PET-MAD-S 1.6 (machine-learned potential) run on rhombohedral Be1 S2 Zn1 (space group R3m, no. 160), uniaxial strain ∥ [0001]: +1.5% finished: volume = 17.1 Å³ per atom
r²SCAN run on cubic ordered Cs0.75Rb0.25H (space group Pm-3m, no. 221) finished: energy of formation = -0.26 eV per atom
r²SCAN run on Ga1 P1, ε_biax = -1.5% in the (001) plane finished: mean electron mass = 0.31 electron masses [experiment: Ga1 P1 (F-43m): electron mass 0.25 m_e (n-type, cyclotron mass, B along [100], pulsed-field cyclotron resonance)]
PET-OMAD-S (machine-learned potential) run on TaNbMoP3 (space group P-6) finished: lowest optical phonon at the zone centre (negative if imaginary) = 156.1 cm⁻¹
GFN1-xTB (tight binding) run on cubic BAs (space group F-43m), at 5 GPa finished: volume = 12.7 Å³ per atom [experiment: BAs (F-43m) at ambient pressure: volume 13.63 Å³/atom (diffraction)]
r2SCAN+rVV10 run on zinc-blende CdTe (space group F-43m) finished: volume = 34.8 Å³ per atom [experiment: volume 34.01 Å³/atom (diffraction)]
r²SCAN run on gamma-VH2 (space group Fm-3m, no. 225), -1.5% (001) biaxial strain, out-of-plane dimension fixed finished: density of states within about 0.2 eV of the Fermi level = 0.440 states/eV per atom, mean Fermi velocity = 3.654 10⁵ m/s, Drude plasma energy (mean over directions) = 5.275 eV, Drude plasma energy (in the basal plane) = 5.210 eV, Drude plasma energy (along c) = 5.401 eV, resistivity times mean free path, ρλ (mean over directions) = 6.966 10⁻¹⁶ Ω m²
PBEsol run on Ti2CGe MAX phase (space group P63/mmc, no. 194), 12 GPa finished: lattice constant a = 2.987 Å, lattice constant c = 12.64 Å, density = 6.131 g/cm³, mean distance to the nearest neighbour = 2.217 Å, shortest distance from Ge to its first shell of neighbours = 2.650 Å, longest distance from Ge to its first shell of neighbours = 2.987 Å [experiment: Ti2CGe (H-phase, hexagonal, P63/mmc) at ambient pressure: density 5.64 g/cm³ (X-ray); Ti2CGe (P63/mmc) at ambient pressure: a = 3.078, c = 12.934 Å (298 K)]
PBEsol run on NaAlGa (space group P4/nmm) finished: energy of formation = -0.07 eV per atom
r²SCAN run on orthorhombic Al1 Ga2 N4 Sc1 (space group Cmmm, no. 65) finished: mean electron mass = 0.22 electron masses
PBEsol run on tetragonal Cd1 Ti1 (space group P4/nmm, no. 129), ε_biax = +2% in the (001) plane finished: strain normal to the (001) plane = -2.197 %
PBE run on HfNiGe (space group F-43m) finished: bulk modulus = 144 GPa
PBE run on trigonal C2 Hf2 N1 Nb1 (space group P3m1, no. 156), with the lattice vectors of Hf2ZrC2N finished: calculated band gap = 0.00 eV
PBE run on GaAl2Sb2As (space group I-4m2) finished: lowest optical phonon at the zone centre (negative if imaginary) = 57.12 cm⁻¹
PBE run on Zr2RuC (space group P63/mmc) (remark: doubtful: it includes the strain energy of another functional's geometry) finished: energy of formation = -0.53 eV per atom
LAK run on rhombohedral C1 Ta1 Ti1 (space group R3m, no. 160), with the lattice vectors of ZrTiC finished: density of states within about 0.2 eV of the Fermi level = 0.676 states/eV per atom, mean Fermi velocity = 3.784 10⁵ m/s
PBEsol run on CaF2-type PtGa2 finished: volume = 17.3 Å³ per atom [experiment: volume 17.21 Å³/atom (diffraction)]
PBEsol run on half-Heusler TiNiSn finished: bulk modulus = 138 GPa [experiment: bulk modulus 124.9 GPa]
GW (G₀W₀@PBE) run on ScAlN2 (space group P3m1) finished: calculated band gap = 4.31 eV
GFN1-xTB (tight binding) run on orthorhombic B1 N1 (space group Fmm2, no. 42), 1 GPa finished: mean electron mass = 0.91 electron masses
HSE06@PBE run on NaYO2 (space group R-3m) finished: calculated band gap = 6.09 eV
PBEsol run on wurtzite ZnSe (space group P63mc, no. 186) finished: volume = 22.4 Å³ per atom [experiment: volume 22.39 Å³/atom (diffraction)]
rev-vdW-DF2 run on alpha-MgH2 (space group P42/mnm), at 2.5 GPa finished: volume = 9.9 Å³ per atom [experiment: MgH2 (P42/mnm) at ambient pressure: volume 10.27 Å³/atom (diffraction)]
PBEsol run on L12 TiPd3 (space group Pm-3m, no. 221), +1.6% uniaxial deformation along [001], cell otherwise fixed finished: resistivity times mean free path, ρλ (along c) = 31.74 10⁻¹⁶ Ω m², energy relative to the unstrained cell = 3.369 meV/atom, uniaxial stress, positive in tension = 4.624 GPa
PET-OMAD-S (machine-learned potential) run on moncheite (PtTe2) finished: shear modulus (Hill average) = 23.73 GPa, Young's modulus (Hill average) = 63.24 GPa, elastic constant C11 = 150.7 GPa, elastic constant C12 = 53.64 GPa, elastic constant C13 = 51.69 GPa, elastic constant C33 = 51.77 GPa
PBEsol run on Zr2N2S (space group P-3m1), -1% biaxial strain in the (0001) plane finished: bulk modulus = 181 GPa
WC run on hexagonal La2O3 (space group P-3m1), -3.6% uniaxial strain along [0001], other dimensions held finished: mean electron mass = 1.21 electron masses
HSE06@PBE run on rhombohedral Na1 S2 Y1 (space group R-3m, no. 166) finished: calculated band gap = 3.33 eV [experiment: Na1 S2 Y1 (R-3m): band gap 4.01 eV (doped, band edge in photoluminescence excitation)]
optB88-vdW run on tetragonal C3 Nb2 W2 (space group I4/mmm, no. 139) finished: density of states within about 0.2 eV of the Fermi level = 0.520 states/eV per atom
PW91 run on L12 NbRh3 finished: volume = 14.8 Å³ per atom [experiment: volume 14.43 Å³/atom (diffraction)]
PBEsol run on Na3As-type Li3P, ε_biax = -1% in the (0001) plane finished: lowest optical phonon at the zone centre (negative if imaginary) = 132.9 cm⁻¹
r²SCAN run on hcp Re, ε_biax = +2.4% in the (0001) plane (remark: without LO-TO splitting) finished: top optical phonon = 102 cm⁻¹